Computed values

Formula  Symmetry  System  measured  Theory  Remark  Result
SnSi2O6  C222  -  -  MACE-MPA-0 (machine-learned potential)  -  volume per atom 16.5 Å^3/atom
Co4 K1 Na1 Se4  C2/m  ε$_{biax}$ = -0.75% in the (001) plane  -  PBE  -  longest Co–X distance (X = first-shell neighbor) 2.364 angstrom; (001) out-of-plane strain 0.529 %
α-Si3N4  P31c  -  optical gap = 5.6 eV (powder, diffuse reflectance edge)  PBE  -  theoretical smallest direct gap 4.745 eV
Co1 Cu1 La2 Sb4  P$\bar{4}$m2  -  -  PET-OMat-S (machine-learned potential)  -  incompressibility 65 GPa
Fe2 Mo2 N1  P4/mmm  -  -  MACE-MPA-0 (machine-learned potential)  -  min. optical phonon freq. at Γ (imag. as negative) 73.20 cm^-1
B2 C1 Ni2 Y1  I4/mmm  at 9 gigapascals  -  PET-OMat-S (machine-learned potential)  -  volume per atom 10.4 Å^3/atom
Sb2 Te3  -  free-standing 2D crystal, strained -0.5% along both in-plane axes  -  r2SCAN  -  ionisation energy 4.91 eV
Hf1 O8 Si1 Zr2  C222  -  -  PBEsol  doubtful  directionally averaged hole effective mass (harmonic mean) 3.309 m₀
HfMoCN  P3m1  -  -  PET-OMAD-S (machine-learned potential)  -  min. optical phonon freq. at Γ (imag. as negative) 144.1 cm^-1
Ge3 N8 Si3  P$\bar{6}$  +1% uniaxial strain parallel to [0001]  -  PET-OMat-S (machine-learned potential)  -  volume per atom 11.7 Å^3/atom
Fe3Cd9Si  P63/mmc  -  -  PBE  -  total magnetic moment per atom 0.00 μ_B/atom
YAl2GaN4  Cmmm  +3% biaxial strain in the (010) plane  -  PET-OMAD-S (machine-learned potential)  -  strain energy 12.92 meV atom⁻¹; average in-plane stress (tensile positive) 6.291 GPa